r2SCAN meta-GGA run on InAlSb₂ [#160] finished: mean electron mass = 0.05 electron masses
SevenNet-l3i5 (machine-learned potential) run on NaKNb₂O₆ [#146] finished: volume = 13 Å³ per atom
PBE0@PBE run on high quartz (silica), -3% biaxial strain in the (0001) plane finished: computed band gap = 8.2 eV [expt.: unstrained SiO2 (amorphous, fused silica): band gap 9.0 eV (298 K)]
DFT-LDA run on BaSrHfTiO₆ [#131] finished: computed band gap = 2.3 eV
MACE-MPA-0 (machine-learned potential) run on CaSrTi₂O₆ [#99], +3% biaxial strain in the (001) plane finished: energy relative to the unstrained cell = 18.36 meV/atom, mean in-plane stress, positive in tension = 8.085 GPa
r2SCAN meta-GGA run on GaSb [F-43m], on the lattice of InSb (remark: without LO-TO splitting) finished: top optical phonon = 170 cm⁻¹ [expt.: unstrained GaSb (zinc blende, F-43m): highest zone-centre phonon 225.6 cm⁻¹ (Raman scattering)]
r2SCAN meta-GGA run on HfTi3Si4 [P21/m], P21/m order with 30% unlike pairs finished: energy of formation = -0.8 eV per atom
revPBE+D3(BJ) run on Ga₄AlAs₅ [#44] finished: mean electron mass = 0.05 electron masses
DFT (PBE) run on SiPb [#186] finished: volume = 31 Å³ per atom
r2SCAN meta-GGA run on Ge2As2S2Te3 [Cm] finished: density = 4.957 g/cm³, mean distance to the nearest neighbour = 2.486 Å, lattice constant a = 13.27 Å, lattice constant b = 5.645 Å, lattice constant c = 9.267 Å, β of the conventional cell = 134.2 °
WC run on Zn₂PBr, isolated sheet (remark: doubtful) finished: ionization potential = 4.5 eV
PET-OMat-S (machine-learned potential) run on LiBeP [#129], on the lattice of LiBeAs finished: elastic constant C44 = 31.07 GPa, Poisson's ratio (Hill average) = 0.178, longitudinal speed of sound in a polycrystal = 6.866 km/s, transverse speed of sound in a polycrystal = 4.295 km/s, elastic Debye temperature = 577.9 K
rev-vdW-DF2 run on MoSn₂Se₆ [#12] finished: density = 6.135 g/cm³, mean distance to the nearest neighbour = 2.622 Å, lattice constant a = 20.62 Å, lattice constant b = 3.674 Å, lattice constant c = 5.771 Å, β of the conventional cell = 91.93 °
r2SCANh run on spinel zinc chromite, +2.4% biaxial strain in the (001) plane (remark: not the ground state) finished: net moment = 0.9 μB per atom
PET-OMAD-S (machine-learned potential) run on Pt2Mg3 [P63/mmc] finished: lowest optical phonon at the zone centre (negative if imaginary) = 43.52 cm⁻¹
r2SCAN meta-GGA run on Ti2ZrMoC4 [C2/m], +2.25% biaxial strain in the (001) plane, other dimensions held finished: density of states within about 0.2 eV of the Fermi level = 0.344 states/eV per atom, energy relative to the unstrained cell = 21.54 meV/atom, mean in-plane stress, positive in tension = 13.49 GPa
PBE+U run on NaTi₆Mn₂O₁₃ [#148] finished: lattice constant a = 7.959 Å, lattice constant c = 14.23 Å
DFT (PBE) run on calcium sulfide (CaS) [#225], on the lattice of SrS finished: computed band gap = 2.7 eV [expt.: unstrained CaS (Fm-3m): band gap 4.43 eV (roughly, an indirect gap between Γ and X, at an unstated temperature)]
DFT-LDA run on silicon disulfide (SiS₂) [#152] finished: lowest optical phonon at the zone centre (negative if imaginary) = 62.51 cm⁻¹
mBJ run on ScAgO₂ [#160] finished: mean electron mass = 0.63 electron masses
PET-MAD-S 1.6 (machine-learned potential) run on tellurium (Te) [#123] finished: volume = 32 Å³ per atom [expt.: Te (P3121): volume 34.00 Å³/atom (diffraction)]
DFT (PBEsol) run on Mg₂STe [#8] finished: computed smallest direct gap = 1.571 eV
r2SCAN meta-GGA run on NbW2CN2 [P3m1], at 2 GPa finished: density of states within about 0.4 eV of the Fermi level = 0.496 states/eV per atom
PET-OMat-S+D3(BJ) (machine-learned potential) run on Al₅B₂P₇ [#44], +3% biaxial strain in the (001) plane, other dimensions held finished: energy relative to the unstrained cell = 21.18 meV/atom, mean in-plane stress, positive in tension = 6.085 GPa